Computed values

We ran r2SCAN on a (11-20) slab of L11 CuPt (R-3m) (thickness t = 8.2 Å) and found that its electron work function is 4.90 eV. We ran PBEsol on IrWO4 (Cmmm) and found that its atomic volume is 11.0 Å³ per atom. When WTiSe2Te2 (P-6m2) is calculated with rev-vdW-DF2, the a-axis lattice constant is 3.447 Å and the lattice constant c is 13.65 Å. When the (100) surface of AlNO4 (P21) (11.6 Å film) is calculated with PBEsol, the EA is 5.32 eV. We ran SevenNet-l3i5 (machine-learned potential) on a neutral Li interstitial (Li_{i}) in Bi3Ga2In (P3m1) (24-atom simulation cell, with respect to the elemental phases) and found that its formation energy is -0.64 eV. Experiment gives bulk ZnGeN2 (orthorhombic, Pna21) a band gap of 3.3 eV (direct). We ran HSE06@PBE on a (100) slab of beta-NaFeO2-type ZnGeN2 (thickness t = 13.8 Å) and found that its computed bandgap is 2.25 eV. When TiGe2O6 (C2) is calculated with MACE-MPA-0 (machine-learned potential), the G_H is 19.80 GPa, the Young's modulus (Voigt–Reuss–Hill average) is 46.78 GPa, the maximum phonon frequency at Γ (simulation cell) is 861.9 cm⁻¹, the isotropic Poisson ratio (VRH) is 0.181, the aggregate compressional wave velocity V_P is 3.946 km/s and the shear sound speed (polycrystalline) is 2.462 km/s. We ran PBEsol on the (110) surface of SrPdCdGa2 (P4/nmm) (4.4 Å film) and found that its average nearest-neighbour interatomic distance is 2.667 Å, its slab thickness between the outermost nuclei is 3.147 Å and its shortest interatomic distance d_min is 2.486 Å. We ran PBEsol on neutral Zr on the Si site (Zr_{Si}) (site 1 of 2) in ordered Hf0.5Zr0.5SiO4 (I-4m2) (supercell of 36 atoms) and found that its mean radial shift ⟨Δr⟩ of the defect's first neighbours (negative if inward) is 0.217 Å and its maximum displacement of a host atom from its unrelaxed position is 0.396 Å. When N substituting for O (N_{O}) in ordered BaZr0.5Ti0.5O3 (Fm-3m) (with 16.7% nitrogen) is calculated with revPBE, the M_tot per cell is 1 μ_B and the highest spin magnetic moment among all atomic sites is 0.275 μ_B. We ran Stillinger-Weber (force field) on ordered Zn0.5Cd0.5S (P-4m2) and found that its atomic volume is 22.2 Å³ per atom. When N substituting for C (site 2 of 6) in SnSi5C6 (P3m1) (1 in 24) is calculated with GFN1-xTB (tight binding), the computed largest spacing between adjacent energy levels near the Fermi level is 1.812 eV and the computed E_gap (HOMO-LUMO) is 0.000 eV. We ran PBE on a (10-10) slab of lonsdaleite (C) (film thickness: 8.7 Å, termination: H) and found that its surface formation energy with respect to the bulk and H2 molecules is -0.735 J/m2. When a (001) slab of TiN (thickness t = 8.4 Å) is calculated with vdW-DF (remark: doubtful: it includes the strain energy of another functional's geometry), the E_surf is 1.34 J/m2. As measured, ZnSb (Pbca) has a volume of 24.41 Å³/atom (diffraction). When CdSb-type ZnSb is calculated with PBE, the atomic volume is 25.2 Å³ per atom. In experiments on Ga2O3 (C2/m), the formation enthalpy is -1080 kJ/mol (298 K). When β-Ga2O3 (C2/m) is calculated with vdW-DF2 (remark: doubtful: it includes the strain energy of another functional's geometry), the ΔE_f is -1.81 eV atom⁻¹. When the (100) surface of Bi2O2S (I4/mmm) (7.6 Å film) is calculated with SCAN (remark: doubtful: it includes the strain energy of another functional's geometry), the E_surf is 0.57 J/m2. When BiSnFe6 (P-6m2) is calculated with PBEsol, the computed bandgap is 0.00 eV. When LaPtGe (I41md) is calculated with r2SCAN (remark: doubtful: it includes the strain energy of another functional's geometry), the ΔE_f is -1.22 eV atom⁻¹. When a (100) slab of Ga2TaScSi2 (C2) (thickness t = 8.9 Å) is calculated with PBE, the density of states within about 0.2 eV of the Fermi energy is 0.585 states/eV per atom. When ordered Sn0.625Si0.375 (P-43m) is calculated with r2SCAN (remark: doubtful: it includes the strain energy of another functional's geometry), the ΔE_f is 0.15 eV atom⁻¹. We ran PBE on a neutral vacant Mo site (Va_{Mo}) (site 2 of 2) in Mo2W2TaN5 (P3m1) (supercell of 40 atoms) and found that its density of states within about 0.4 eV of the Fermi energy is 0.430 states/eV per atom. We ran PBE on the (100) surface of In2Al3P5 (Imm2) (6.0 Å film) and found that its ionisation energy is 5.36 eV. We ran LAK on ordered Sc0.5In0.5N (Pmmn) and found that its directional harmonic mean hole mass ⟨1/m_h*⟩⁻¹ is 0.597 m0.